formula & symmetry & method & mean atomic volume [Å³ per atom] & measured \\
\hline
rock-salt TiN & Fm-3m & PBE & 9.7 & volume 9.49 Å³/atom (diffraction) \\
Ca3 O4 Sr1 & R-3m & rigid-ion Morse (force field) & 14.4 & - \\